First-principles data

DFT-LDA gives tetragonal WGeSi (I4mm) a near-Fermi-level density of states (DOS, window half-width ≈ 0.2 eV) of 0.178 states/eV per atom and an average vF of 4.757 10⁵ m/s.
Experimentally, Fe (Im-3m) has a mean surface energy of 1.95 J/m² (in ultra high vacuum or helium). GGA-PBEsol predicts that the (1 1 1) surface of bcc Fe (7.2 Å thick film) has a surface energy per unit area of 3.19 J/m2.
HSE06@PBE gives a neutral vacant Te site (VTe) (site 3 of 4) in trigonal WMoTe4 (P-3m1) (36-atom host supercell) a theoretical max. energy gap near EF of 0.825 eV and a theoretical energy gap between occupied and unoccupied states of 0.825 eV.
BLYP gives La incorporated on the Th sublattice (LaTh) in tetragonal ThTc2Si2 (I4/mmm) (1 in every 5, with +1.6% equibiaxial strain parallel to (001) in the ordered crystal's frame) (remark: doubtful: it includes the strain energy of another functional's geometry) a substitutional energy of 0.29 eV.
PET-MAD-S 1.6 (machine-learned potential) predicts that HfSTe (P3m1) (remark: doubtful: it includes the strain energy of another functional's geometry) has a formation enthalpy of -1.38 eV/atom.
SCAN gives a neutral vacant Sr site (VSr) in C15 SrPt2 (platinum-rich, 24 atoms/cell) (remark: doubtful: it includes the strain energy of another functional's geometry) an energy of formation of -0.45 eV.
Experiment gives HgS (F-43m) a formation enthalpy of -46.7 kJ/mol (298.15 K, critically selected value). WC predicts that β-HgS (F-43m) (remark: doubtful: it includes the strain energy of another functional's geometry) has a formation enthalpy of -0.29 eV/atom.
GGA-PBE predicts that monoclinic Cs2NaLiH4O4 (Cm) (remark: doubtful: it includes the strain energy of another functional's geometry) has a formation enthalpy of -1.28 eV/atom.
Experimentally, GaP (F-43m) has an ionisation energy of 6 eV (approximate). rSCAN gives the (11-20) surface of wurtzite GaP (5.7 Å thick film) an ionization potential (IP) of 5.97 eV.
PET-OMat-S (machine-learned potential) predicts that S incorporated on the N sublattice (SN) (site 4 of 4) in monoclinic Si2GeN4 (P2_1/m) (site fraction 1/16) has a substitutional energy of 3.56 eV.
HSE gives In incorporated on the W sublattice (InW) (site 1 of 4) in trigonal W4SSe7 (P3m1) (site fraction 1/12) (remark: doubtful) a total spin magnetic moment of the cell of 0.007 Bohr magnetons and a largest local magnetic moment (spin contribution) of 0.020 Bohr magnetons.
vdW-DF-cx gives the (1 0 0) surface of tetragonal AuPS4 (I-4) (13.1 Å thick film) an E_vac − E_CBM of 5.31 eV.